Computed values

* AgAu5Ga2 (I4/mmm): PET-MAD-S 1.6 (machine-learned potential) (remark: doubtful: it relaxed to a cell whose proportions differ from the given one's by over 8%; without LO-TO splitting) ω_max(Γ) 169 cm-1
* BeCaSe2 (Cm, monoclinic): DFT (r2SCAN) (remark: without LO-TO splitting) ω_max(Γ) 611 cm-1
* TaGe2 (I4/mmm, tetragonal): hybrid DFT (HSE06) (remark: without LO-TO splitting) ω_max(Γ) 232 cm-1
* alpha-AgGaO2 (R-3m), +2% uniaxial strain along [11-20]: hybrid DFT (HSE06) (remark: without LO-TO splitting) ω_max(Γ) 671 cm-1 [experiment: unstrained AgGaO2 (3-layer polytype, R-3m): highest zone-centre phonon 674 cm⁻¹ (powder, Raman)]
* SnPb2MgSe4 (C2/m, monoclinic), pressurized to 3 GPa: PET-OMat-S (machine-learned potential) (remark: without LO-TO splitting) ω_max(Γ) 207 cm-1
* RuIrCaGe2 (I-4m2, tetragonal), keeping the CaCoRuGe2 lattice: hybrid DFT (HSE06) (remark: without LO-TO splitting) ω_max(Γ) 299 cm-1
* Mg2AsH (R-3m, rhombohedral): PET-MAD-S 1.6+D3(BJ) (machine-learned potential) (remark: without LO-TO splitting) ω_max(Γ) 1825 cm-1
* PbB2SnO6 (R-3, rhombohedral): hybrid DFT (HSE06) (remark: without LO-TO splitting) ω_max(Γ) 1252 cm-1
* Zn2CdMg2Se5 (R3m, rhombohedral), +1.5% biaxial strain parallel to (0001), zero out-of-plane strain: DFT (r2SCAN) (remark: without LO-TO splitting) ω_max(Γ) 312 cm-1
* AgLaSi (I4_1md, tetragonal): hybrid DFT (HSE06) (remark: without LO-TO splitting) ω_max(Γ) 291 cm-1
* Al2Cu3La (P6/mmm, hexagonal): DFT (PBEsol) (remark: without LO-TO splitting) ω_max(Γ) 319 cm-1
* D022 Pt3V, +1.5% [110] uniaxial strain, lateral dimensions fixed: DFT (PBEsol) (remark: without LO-TO splitting) ω_max(Γ) 180 cm-1
* Cd4HgSe5 (I-4, tetragonal): DFT (PBEsol) (remark: without LO-TO splitting) ω_max(Γ) 190 cm-1
* Ca2AgSb (Fm-3m): DFT-LDA (remark: without LO-TO splitting) ω_max(Γ) 196 cm-1
* Y2Br4ICl (Cm, monoclinic): HSE06+D3 (remark: without LO-TO splitting) ω_max(Γ) 248 cm-1
* In3PtLa4 (Pmm2, orthorhombic), keeping the La4NiIn3 lattice: MACE-MPA-0 (machine-learned potential) (remark: without LO-TO splitting) ω_max(Γ) 140 cm-1
* hexagonal diamond Si (P6_3/mmc, hexagonal), +1.5% biaxial strain parallel to (0001), zero out-of-plane strain: DFT-LDA (remark: without LO-TO splitting) ω_max(Γ) 497 cm-1 [experiment: unstrained Si (4-layer polytype, P63/mmc): highest zone-centre phonon 516 cm⁻¹ (powder, Raman at room temperature)]
* ThCr2Si2-type Ni2LaAs2, +1.5% (001) biaxial strain: HSEsol (remark: without LO-TO splitting) ω_max(Γ) 236 cm-1
* MgHgBeTe3 (Imm2, orthorhombic): hybrid DFT (HSE06) (remark: without LO-TO splitting) ω_max(Γ) 439 cm-1
* C38-type AlMnGe, +2% (110) biaxial strain: DFT (PBEsol) (remark: without LO-TO splitting) ω_max(Γ) 313 cm-1
* ZnCd3Se4 (R3m, rhombohedral): Stillinger-Weber (force field) (remark: without LO-TO splitting) ω_max(Γ) 311 cm-1
* La4PAsSb2 (P2/m, monoclinic): DFT (r2SCAN) (remark: without LO-TO splitting) ω_max(Γ) 205 cm-1
* Al2TlIn2Sb5 (Imm2, orthorhombic): DFT (PBEsol) (remark: without LO-TO splitting) ω_max(Γ) 303 cm-1
* In4NP3 (Amm2, orthorhombic): GFN1-xTB (tight binding) (remark: without LO-TO splitting) ω_max(Γ) 368 cm-1
* Si5C (P3m1, trigonal), pressurized to 6 GPa: DFT (PBEsol) (remark: without LO-TO splitting) ω_max(Γ) 741 cm-1
* LaAl2Si2 (P-3m1), +1% biaxial strain in the (0001) plane: DFT (r2SCAN) (remark: without LO-TO splitting) ω_max(Γ) 355 cm-1
* AlB2 (P6/mmm), -1.2% uniaxial strain along [11-20]: DFT (PBEsol) (remark: without LO-TO splitting) ω_max(Γ) 1018 cm-1 [experiment: unstrained AlB2 (hexagonal AlB2-type, P6/mmm): highest zone-centre phonon 980 cm⁻¹ (Raman scattering)]
* TaGa2AsO8 (Cmmm, orthorhombic), -1.2% (010) biaxial strain: DFT (PBEsol) (remark: without LO-TO splitting) ω_max(Γ) 895 cm-1
* ZrRhPdAl (F-43m): PET-MAD-S 1.6 (machine-learned potential) (remark: without LO-TO splitting) ω_max(Γ) 263 cm-1
* In3AuAs2Te2 (P-4m2, tetragonal), pressurized to 6 GPa: PET-OMat-S (machine-learned potential) (remark: without LO-TO splitting) ω_max(Γ) 232 cm-1
* AlInTe3 (P2_1/m, monoclinic): DFT (r2SCAN) (remark: without LO-TO splitting) ω_max(Γ) 393 cm-1
* TiTaNbC3 (P-3m1): DFT (PBEsol) (remark: without LO-TO splitting) ω_max(Γ) 709 cm-1